Calculated properties

When Cd4MnS5 [R3m] is calculated with PET-OMat-S (machine-learned potential), the average volume per atom is 25.3 A^3/atom.
We ran PBE on Lu4Bi3P [Pm-3m] (remark: doubtful) and found that its average volume per atom is 28.0 A^3/atom.
When YAlO3 (P63/mmc) is measured, the volume is 12.34 Å³/atom (diffraction). When YAlO3 [R32] is calculated with MACE-MPA-0 (machine-learned potential), the average volume per atom is 11.7 A^3/atom.
When SnGe9 [Imm2] is calculated with GFN1-xTB (tight binding), the average volume per atom is 25.0 A^3/atom.
We ran PBEsol on Sr2ZrSnO6 [Amm2] and found that its average volume per atom is 13.8 A^3/atom.
When SnGe3S4 [Cmmm] is calculated with PET-OMAD-S (machine-learned potential), the average volume per atom is 20.2 A^3/atom.
When Hg2MgZn3Se6 [P1] (ordered, space group P1, 43% unlike pairs) is calculated with PET-MAD-S 1.6 (machine-learned potential), the average volume per atom is 25.4 A^3/atom.
When Si3C2 [Cm] (+1.6% uniaxial strain along [010]) is calculated with PBE, the average volume per atom is 12.2 A^3/atom.
We ran r2SCAN on Zn7Mg [P-6m2] and found that its average volume per atom is 14.8 A^3/atom.
When CaCdCl4 [P2/m] is calculated with PBE+D4, the average volume per atom is 26.1 A^3/atom.
When VS2 [R-3m] is calculated with rev-vdW-DF2, the average volume per atom is 17.1 A^3/atom.
When VSn2S2Se4 [Cm] (+1.5% biaxial strain parallel to (001)) is calculated with PBE+D3(BJ), the average volume per atom is 22.7 A^3/atom.